Calculated properties

Within DFT-r2SCAN, Ti4Si3Ge in P2/m (under biaxial strain of +2% in the (100) plane) is found to have a maximum distance from Si to its first-shell neighbors of 2.990 Å and a lattice strain perpendicular to the (100) planes of -2.323 %.
Bi5AsSe3Te3 in P3m1 was studied in DFT (LDA) (remark: doubtful: the gap is so narrow that the bands may be inverted), where its harmonic mean of the directional hole effective masses equals 0.262 mₑ.
HfZn3 in I4/mmm was studied in MACE-MPA-0 (machine-learned potential), where its ΔHf equals -0.14 eV/atom.
InScO3 in R3c was studied in PBE0, where its computed Eg (direct) equals 4.895 eV.
In experiments on NbTe2 (C2/m) at ambient pressure, the volume is 26.20 Å³/atom (diffraction). Within DFT (LDA), NbTe2 in R3m (at 8 GPa) is found to have an average volume per atom of 22.1 Å³ per atom.
Within PET-OMat-S (machine-learned potential), Rb4Au7Sn2 in R-3m (-0.75% uniaxial strain parallel to [0001]) is found to have a strain energy Es of 0.259 meV/atom and a uniaxial stress (tension positive) of -0.350 GPa.
MgSnAs2 in R3m was studied in DFT (LDA), where its average volume per atom equals 26.9 Å³ per atom.
CuAu-I-type Ga2AsSb (under biaxial strain of +3% in the (001) plane) was studied in DFT-PBEsol, where its strain energy Es equals 12.24 meV/atom and its half-trace of the in-plane stress tensor (compression negative) equals 2.526 GPa.
YAlN2 in P3m1 was studied in DFT-PBE, where its computed Eg (direct) equals 2.239 eV.
Within HSE06@PBE, NaZnCO3F in P-6m2 (at 2 GPa) is found to have a computed bandgap of 4.01 eV.
GaAlP2 in Pmn2_1 (under biaxial strain of +3% in the (001) plane) was studied in DFT-PBEsol, where its average volume per atom equals 20.9 Å³ per atom.
In2Ga2N3As in P3m1 (at 1 GPa) was studied in r²SCAN+D3(BJ), where its cell parameter a equals 3.210 Å, its unit-cell parameter c equals 14.21 Å, its mass density equals 6.363 g/cm³, its mean distance to the closest neighbouring atom equals 2.072 Å, its shortest bond length from N to its first coordination sphere equals 1.938 Å and its maximum distance from N to its first-shell neighbors equals 2.164 Å.